wolframite-type GaTaO4 (#13), biaxially strained by +3% in the (001) plane, cell otherwise fixed
functional: mBJ
computed band gap: 4.90 eV
expt.: unstrained GaTaO4 (P2/c): band gap = 4.61 eV (powder, diffuse reflectance)

tetragonal CSe2 (#136), at 3 GPa
functional: PBEsol+D3(BJ)+SOC
computed E_g^dir: 1.572 eV

BaPtSi3 (I4mm), -1.5% biaxial strain in the (001) plane
functional: r2SCAN
strain along the (001) plane normal: 1.078 %

monoclinic HfZr3Si2Ge2 (#6), cell parameters taken from HfTi3Si2Ge2
functional: r2SCAN
density of states N(E) averaged over approximately E_F ± 0.2 eV: 0.202 states/eV per atom

cubic Y2BiTe (#227)
functional: SevenNet-0 (machine-learned potential)
incompressibility: 56 GPa

tetragonal LuOs2Ge2 (#139)
functional: r2SCAN
incompressibility: 170 GPa

monoclinic Ta9Ir (#12), under uniaxial strain of -2% in the [010] direction
functional: LDA
computed band gap: 0.00 eV

triclinic As2TeSeBr2 (#1)
functional: rVV10
V/N: 29.0 Å³/atom